With DFT (r2SCAN), we obtain for the (001) surface of NdNiO3 [Pnma] a surface energy σ of 1.52 J/m2.

With DFT (r2SCAN), we obtain for Au2Ta12N11 [R-3m] a net magnetic moment μ of 0.00 μB/atom.

With DFT (r2SCAN), we obtain for BaY₂Sc₂₉S₃₂ [#123] a modulus of rigidity of 55 GPa and a Young's modulus of 139 GPa.

With DFT (r2SCAN), we obtain for the (100) surface of SrZnSe2 [Pnma] a surface energy σ of 0.44 J/m2.

With hybrid DFT (HSE06), we obtain for SrB7C2N4H3 [P1] a heat of formation of -0.76 eV/atom.

With DFT (r2SCAN), we obtain for YGe [#63] a maximum magnetic moment on an individual atom of 0.03 Bohr magnetons, a volume magnetization μ_0M of 0.02 T and an abs(P(E_F)) of 18 %.

With DFT (r2SCAN), we obtain for ThVN2 [Pnma] a maximum magnetic moment on an individual atom of 1.35 Bohr magnetons, a volume magnetization μ_0M of 0.00 T, an abs(P(E_F)) of 0.00 % and an E(lowest non-FM order) − E(FM) of -98 meV per magnetic atom.

Calculations on Fe₅As₄ [#87] (transition: Curie) with r²SCAN linear response, Monte Carlo yield a T_C from linear-response J_ij of 781 K.

Calculations on trilithium tantalate [#217] with DFT (r2SCAN) yield a heat of formation of -2.72 eV/atom.

With DFT (PBEsol), we obtain for ScFe₂ [#227] a heat of formation of -0.28 eV/atom.

Calculations on Mg10Cd4SnTe16 [Pma2] with r²SCAN+rVV10 yield a heat of formation of -0.80 eV/atom.

With DFT (r2SCAN), we obtain for Li₃Hf₉N₁₁ [#10] a modulus of rigidity of 165 GPa and a Young's modulus of 395 GPa.

With DFT (r2SCAN), we obtain for the CsGdRu₄Si₄(101) surface [#123] a surface energy σ of 1.58 J/m2.

With r²SCAN+U, we obtain for copper metaborate CuB₂O₄ an average volume per atom of 8.8 Å³/atom. Experiment gives it a volume of 8.82 Å³/atom (diffraction).

Calculations on TaPt₂ [#62] with DFT (r2SCAN) yield a modulus of rigidity of 91 GPa and a Young's modulus of 245 GPa.

With DFT (r2SCAN), we obtain for Mn₂FeNiAl₄ [#12] a density of 5.29 g/cc, an energy relative to competing phases of 54 meV per atom, a cohesive energy E_c of 4.12 eV/atom and a density of states at the Fermi energy of 0.42 per eV per atom.